First-principles data

Calculations on AlN [F-43m] (-0.75% uniaxial strain along [111]) with PBEsol yield a lowest zone-centre optic mode frequency (negative when imaginary) of 654.9 cm-1, a directionally averaged lattice thermal conductivity κ<sub>L</sub> at 300 K of 291.9 W/(m K), a κ<sub>L</sub> (⊥ c, 300 K) of 289.1 W/(m K), a κ<sub>L</sub>,c(300 K) of 297.4 W/(m K) and a directionally averaged lattice thermal conductivity at 300 K without isotope scattering of 292.4 W/(m K). Experiment gives unstrained AlN (P63mc) a thermal conductivity of 285 W/(m K) (300 K) and a thermal conductivity of 260 W/(m K) (substrate ceramic). Experiment gives unstrained AlN (wurtzite, P63mc) a thermal conductivity of 260 W/(m K).
Calculations on MnPd2 [Immm] with HSE06 (remark: not the ground state) yield a lowest zone-centre optic mode frequency (negative when imaginary) of 118.0 cm-1.
With vdW-DF2, we obtain for BaCdOPo [P63mc] a lowest zone-centre optic mode frequency (negative when imaginary) of 28.75 cm-1.
With HISS, we obtain for VRu2Zn [Fm-3m] (at 10 GPa) a lowest zone-centre optic mode frequency (negative when imaginary) of 196.5 cm-1.
Calculations on orthorhombic V<sub>2</sub>ScN<sub>3</sub> [Immm] with PBEsol yield a lowest zone-centre optic mode frequency (negative when imaginary) of 107.4 cm-1.
Calculations on tetragonal Cr<sub>2</sub>SrC<sub>2</sub> [I4/mmm] (+1% biaxial strain in the (001) plane) with HSE06 yield a lowest zone-centre optic mode frequency (negative when imaginary) of 70.89 cm-1.
With r2SCAN, we obtain for CaF2 [Fm-3m] (-1.5% uniaxial strain along [111]) a lowest zone-centre optic mode frequency (negative when imaginary) of 269.9 cm-1, a directionally averaged lattice thermal conductivity κ<sub>L</sub> at 300 K of 12.67 W/(m K), a κ<sub>L</sub> (⊥ c, 300 K) of 12.22 W/(m K), a κ<sub>L</sub>,c(300 K) of 13.57 W/(m K) and a directionally averaged lattice thermal conductivity at 300 K without isotope scattering of 12.76 W/(m K). Experiment gives unstrained CaF2 (Fm-3m) a thermal conductivity of 9.2 W/(m K) (295 K). Experiment gives unstrained CaF2 (fluorite, Fm-3m) a thermal conductivity of 9.7 W/(m K) (300 K) and a thermal conductivity of 10 W/(m K) (273 K).
With LDA, we obtain for tetragonal Cu<sub>2</sub>CaSiSe<sub>4</sub> [I-42m] a lowest zone-centre optic mode frequency (negative when imaginary) of 23.92 cm-1.
With r²SCAN+D4, we obtain for tetragonal Al<sub>2</sub>B<sub>3</sub>N<sub>5</sub> [I-4m2] (at 2 GPa) a lowest zone-centre optic mode frequency (negative when imaginary) of 222.9 cm-1, a mean electronic dielectric constant ε<sub>∞</sub> of 4.512, a n<sub>∞</sub> (orientational average) of 2.124 and a birefringence (n<sub>e</sub> − n<sub>o</sub>) of -0.014.
Calculations on Pt3Cd [Pm-3m] with HSE06 yield a lowest zone-centre optic mode frequency (negative when imaginary) of 115.0 cm-1.
Calculations on MgTiIrZn [F-43m] with r2SCAN yield a lowest zone-centre optic mode frequency (negative when imaginary) of 111.6 cm-1, an electron-phonon coupling constant λ of 0.521 and a mean free path of electrons at 300 K of 3.084 nm.
With r2SCAN, we obtain for orthorhombic TlLiNa<sub>2</sub>I<sub>4</sub> [Cmmm] (-0.5% biaxial strain in the (010) plane) a lowest zone-centre optic mode frequency (negative when imaginary) of 33.93 cm-1, a mean electronic dielectric constant ε<sub>∞</sub> of 3.912 and a n<sub>∞</sub> (orientational average) of 1.978.
Calculations on monoclinic SrOBr [C2/m] (at 1.5 GPa) with LDA yield a lowest zone-centre optic mode frequency (negative when imaginary) of 85.66 cm-1.
Calculations on trigonal NbZnF<sub>6</sub> [P312] with LDA yield a lowest zone-centre optic mode frequency (negative when imaginary) of 103.5 cm-1.
With PBEsol, we obtain for Ga7P4As3 [R3m] (on the lattice of Al7P4As3) a lowest zone-centre optic mode frequency (negative when imaginary) of 38.80 cm-1.
With PBEsol, we obtain for PbSnSe2 [P4/mmm] (-0.8% biaxial strain in the (001) plane) a lowest zone-centre optic mode frequency (negative when imaginary) of -27.60 cm-1.
Calculations on monoclinic Pb<sub>4</sub>Sr<sub>2</sub>Te<sub>5</sub>S [C2/m] with r2SCAN yield a lowest zone-centre optic mode frequency (negative when imaginary) of -25.07 cm-1.
Calculations on rhombohedral AlInSc<sub>5</sub>N<sub>7</sub> [R3m] with PET-OMat-S+D3(BJ) (machine-learned potential) yield a lowest zone-centre optic mode frequency (negative when imaginary) of 81.27 cm-1, a directionally averaged lattice thermal conductivity κ<sub>L</sub> at 300 K of 10.86 W/(m K), a κ<sub>L</sub> (⊥ c, 300 K) of 13.16 W/(m K), a κ<sub>L</sub>,c(300 K) of 6.269 W/(m K) and a directionally averaged lattice thermal conductivity at 300 K without isotope scattering of 10.87 W/(m K).
With PBEsol, we obtain for tetragonal ZnBeGe<sub>2</sub>N<sub>4</sub> [I-4] (at 1.5 GPa) a lowest zone-centre optic mode frequency (negative when imaginary) of 198.3 cm-1, a mean electronic dielectric constant ε<sub>∞</sub> of 5.739, a n<sub>∞</sub> (orientational average) of 2.396 and a birefringence (n<sub>e</sub> − n<sub>o</sub>) of 0.030.
With PBEsol, we obtain for tetragonal Al<sub>2</sub>SnFe<sub>3</sub> [P4/mmm] (on the lattice of Fe3GaAl2) a lowest zone-centre optic mode frequency (negative when imaginary) of 155.1 cm-1.
With r2SCAN, we obtain for Mg2In3AlO8 [R-3m] a lowest zone-centre optic mode frequency (negative when imaginary) of 88.96 cm-1, a directionally averaged lattice thermal conductivity κ<sub>L</sub> at 300 K of 16.76 W/(m K), a κ<sub>L</sub> (⊥ c, 300 K) of 16.78 W/(m K), a κ<sub>L</sub>,c(300 K) of 16.70 W/(m K) and a directionally averaged lattice thermal conductivity at 300 K without isotope scattering of 16.82 W/(m K).
With r2SCAN, we obtain for rhombohedral BiNaTe<sub>2</sub> [R-3m] a lowest zone-centre optic mode frequency (negative when imaginary) of 61.69 cm-1.
With HSE06, we obtain for cubic Al<sub>3</sub>Ti (+0.5% uniaxial strain along [110]) a lowest zone-centre optic mode frequency (negative when imaginary) of 266.0 cm-1.
With MACE-MPA-0 (machine-learned potential), we obtain for tetragonal SnAg<sub>2</sub>MgTe<sub>4</sub> [I-4] a lowest zone-centre optic mode frequency (negative when imaginary) of 31.33 cm-1.